Crystal  Space group  Case  Functional  Remark  Result  observed
21R-CSi  -  B-for-Si substitution (site 3 of 7), 4.76% B doping  DFT (PBEsol)  -  lattice constant a 3.063 Å; lattice constant c 52.55 Å; mean distance from the doped site to its 4 nearest neighbours 1.742 Å; change in volume per atom -1.585 %  -
InGa5N6  Cm  neutral N vacancy (site 2 of 6), 36-atom cell  DFT (PBEsol)  -  mean outward shift of the defect site's first shell of neighbours -0.009 Å; largest shift of a host atom 0.063 Å  -
monoclinic Pb3S5SeSn3  Cm, no. 8  neutral Pb vacancy defect (next to 6 S), 36 atoms/cell  DFT-LDA  -  calculated gap between filled and empty levels 0.000 eV  -
tetragonal CGe2Si3(100)  I-4m2, no. 119  thickness t = 9.1 Å  DFT (PBEsol)  -  work function 4.75 eV  -
monoclinic As2Nb(100)  C2/m, no. 12  thickness t = 8.1 Å  MS2  -  work function 4.57 eV  -
Hf4TiCN4  Cm  neutral C interstitial, 30-atom cell, from the pure elements  DFT-LDA  doubtful: it includes the strain energy of another functional's geometry  defect formation energy 3.19 eV  -
ScAlO3  R3c  Pb substituting for Al, 25% Pb  DFT (PBEsol)  -  net spin moment of the cell 0.999 μB; largest spin moment on one atom 0.222 μB  -
body-centered cubic K(110)  -  thickness t = 14.8 Å  DFT (PBEsol)  -  surface energy 0.11 J/m2  K (bcc, Im-3m): mean surface energy 0.149 J/m²
M'-YTaO4  P2/c  -  DFT (PBEsol)  -  volume 12.1 Å³/atom  volume 12.21 Å³/atom (diffraction)
Zr2GeSiO8  Cmm2  neutral Zr vacancy (site 2 of 2), 24-atom cell  DFT (PBE)  doubtful  net spin moment of the cell 3.953 μB  -
monoclinic ordered TiSi0.5Ge0.5  C2/m, no. 12  neutral Ti-on-Ge antisite, 32-atom supercell, referenced to the pure elements  DFT (PBE)  -  defect formation energy 0.35 eV  -
Cd2PCl  R3m  (11-20) surface, 8.6 Å film  DFT (r2SCAN)  -  electron affinity 4.20 eV  -
hexagonal MoS4Ta  P-6m2, no. 187  I-for-S substitution (next to 3 Mo), 1 out of 36  DFT-LDA  doubtful: it includes the strain energy of another functional's geometry  substitution energy 0.75 eV  -
orthorhombic La2O4Sr  Cmcm, no. 63  -  DFT (r2SCAN)  -  energy of formation -3.41 eV/atom  -
trigonal CdPb2S2Se  P-3m1, no. 164  -  DFT (PBEsol)  -  lattice constant a 4.102 Å; lattice constant c 10.04 Å  -
orthorhombic Al3B4N6P  Imm2, no. 44  -  PBE+D4  doubtful: it includes the strain energy of another functional's geometry  energy of formation -0.89 eV/atom  -
half-Heusler PtSnZr(110)  -  thickness t = 13.6 Å  r²SCAN+D3(BJ)  -  work function 4.18 eV  -
hexagonal Hg(11-20)  P6/mmm, no. 191  thickness t = 5.6 Å  DFT (PBE)  doubtful  calculated band gap 0.68 eV  bulk Hg (solid, R-3m): band gap 0 eV (a metal, no gap)
orthorhombic ordered Hf0.5Ti0.5O2(010)  P2_12_12, no. 18  thickness t = 10.1 Å  PET-OMat-S (machine-learned potential)  -  surface energy 1.08 J/m2  -
monoclinic Bi2Ge3Te6  Cm, no. 8  neutral Te vacancy defect (site 2 of 6), 33 atoms/cell  r²SCAN+rVV10  -  density of states within about 0.4 eV of the Fermi level 0.321 states/eV per atom  -
monoclinic Al5Ni2  C2/m, no. 12  neutral Al vacancy defect (next to 10 Al and 2 Ni), 28-atom cell, Ni-rich growth conditions  PET-OMat-S (machine-learned potential)  -  defect formation energy 0.37 eV  -
tetragonal Rh2Si2Th(100)  I4/mmm, no. 139  thickness t = 8.1 Å  PET-MAD-S 1.6 (machine-learned potential)  -  surface energy 1.89 J/m2  -
InGaScAl3N6  Cm  -  DFT (PBEsol)  -  density 4.572 g/cm³; mean distance to the nearest neighbour 1.930 Å; lattice constant a 11.93 Å; lattice constant b 3.240 Å; lattice constant c 7.623 Å; β of the conventional cell 103.5 °  -
Ge2S5SeSn  -  two-dimensional structure  MACE-MPA-0 (machine-learned potential)  doubtful: the cell and its end members may not have kept one structure  energy of mixing from Sn3S5Se and Ge3S5Se as such sheets -0.252 meV/atom  -